Computed values

C1 Si6 Sn3 in Imm2, #44 ((001) plane strained biaxially by +3%) was studied in r²SCAN, where its cell volume per atom equals 22.5 Å³ per atom. Within MACE-MPA-0 (machine-learned potential), Re1 Si1 Zr1 in P-62m, #189 is found to have an E_f of -0.76 eV/atom. Within r²SCAN, Ca1 O2 S1 Sn1 in P4mm, #99 is found to have a theoretical energy band gap of 1.22 eV. Ba2 Ir1 N1 Zn1 in P4/mmm, #123 was studied in MACE-MPA-0 (machine-learned potential) (remark: without LO-TO splitting), where its top zone-centre optical mode equals 451 cm^-1. Within rev-vdW-DF2, Ca1 Pb1 S4 Sr2 in P2/m, #10 is found to have a CBM effective mass of 0.48 m_0. rock salt lithium bromide was studied in PET-OMAD-S (machine-learned potential), where its cell volume per atom equals 19.8 Å³ per atom. When it is measured, the volume is 20.81 Å³/atom (diffraction). Within optB88-vdW, Co3 Ga1 Sc2 in R-3m, #166 is found to have a DOS within ~0.2 eV of EF of 1.172 states/eV per atom. Within r²SCAN, NbV2Al in I4/mmm is found to have a density of 6.104 g/cc, an average nearest-neighbor distance of 2.663 Å, a lattice parameter a of 4.488 Å, a lattice constant c of 11.98 Å, an average distance from V to its 8 nearest neighbors of 2.667 Å and an average distance from Nb to its 8 nearest neighbors of 2.699 Å. calcium magnesium silicide in Pnma, #62 was studied in GGA-PBEsol, where its Voigt–Reuss–Hill shear modulus equals 41.03 GPa, its isotropic Young's modulus in the Voigt–Reuss–Hill (VRH) scheme equals 97.95 GPa, its Poisson's ratio (Voigt–Reuss–Hill average) equals 0.194, its longitudinal wave speed cL in a polycrystal equals 6.863 km/s, its transverse sound velocity vt of the polycrystalline aggregate equals 4.231 km/s and its θD from elastic constants equals 493.5 K. PbSn3Se2S2 in Cmmm was studied in DFT-LDA, where its bulk modulus B0 equals 64 GPa. Within GGA-PBEsol, Cd1 Mg1 S3 Zn1 in Cm, #8 is found to have a cell volume per atom of 22.0 Å³ per atom. Within rev-vdW-DF2, RuRhCdSn in F-43m is found to have a theoretical energy band gap of 0.00 eV. Within PET-OMAD-S (machine-learned potential), ordered In0.75Al0.25As in P3m1, #156 ((0001) plane strained biaxially by +0.75%) (remark: without LO-TO splitting) is found to have a top zone-centre optical mode of 337 cm^-1. Within GGA-PBEsol, KAgCdS2 in P2/c is found to have a static dielectric constant ε0 of 9.8. ordered Rb0.5K1.5Se in P-4m2, #115 was studied in r²SCAN, where its CBM effective mass equals 0.34 m_0. Within MACE-MPA-0 (machine-learned potential), Ta2 Ti4 W3 in P-3m1, #164 is found to have a Voigt–Reuss–Hill shear modulus of 30.48 GPa, an isotropic Young's modulus in the Voigt–Reuss–Hill (VRH) scheme of 85.60 GPa, an elastic tensor component C11 of 193.5 GPa, an elastic tensor component C12 of 126.2 GPa, an elastic tensor component C13 of 122.1 GPa and an elastic tensor component C33 of 215.1 GPa. Within rVV10, boron nitride in P-6m2, #187 (under uniaxial strain of -4.5% in the [1-100] direction) is found to have a cell volume per atom of 8.8 Å³ per atom. In the lab, unstrained BN (F-43m) shows a volume of 5.91 Å³/atom (diffraction). rhombohedral nickel carbide ((0001) plane strained biaxially by +1.2%) was studied in MACE-MPA-0 (machine-learned potential), where its cell volume per atom equals 9.9 Å³ per atom. Within r²SCAN, Ge1 Ni2 Sc2 in Immm, #71 ((010) plane strained biaxially by +2%) is found to have a DOS within ~0.2 eV of EF of 0.665 states/eV per atom, a ΔE vs. the undeformed cell of 8.514 meV/atom and an avg. in-plane stress (+ = tension) of 4.257 GPa. Within r²SCAN, ordered Mg0.5Zn0.5S in R3m, #160 is found to have a cell volume per atom of 21.0 Å³ per atom. Within r2SCAN+D3(BJ), Ba1 F1 Ge1 Sc1 in P4/nmm, #129 ((110) plane strained biaxially by +2%) is found to have a ΔE vs. the undeformed cell of 5.185 meV/atom and an avg. in-plane stress (+ = tension) of 1.622 GPa. Al1 Cu1 Hf1 Ni1 in P6_3mc, #186 was studied in r²SCAN, where its resistivity ρ at 300 K equals 35.4 μΩ·cm. AuIn3As2Te2 in P-4m2 (+6.75% shear strain between [110] and [001]) was studied in PET-OMat-S (machine-learned potential) (remark: without LO-TO splitting), where its top zone-centre optical mode equals 199 cm^-1. Ag1 Lu1 Pd2 in P4/mmm, #123 (in the ScPd2Ag lattice) was studied in TM, where its DOS within ~0.2 eV of EF equals 0.399 states/eV per atom and its mean magnitude of the group velocity on the Fermi surface equals 2.623 10⁵ m/s.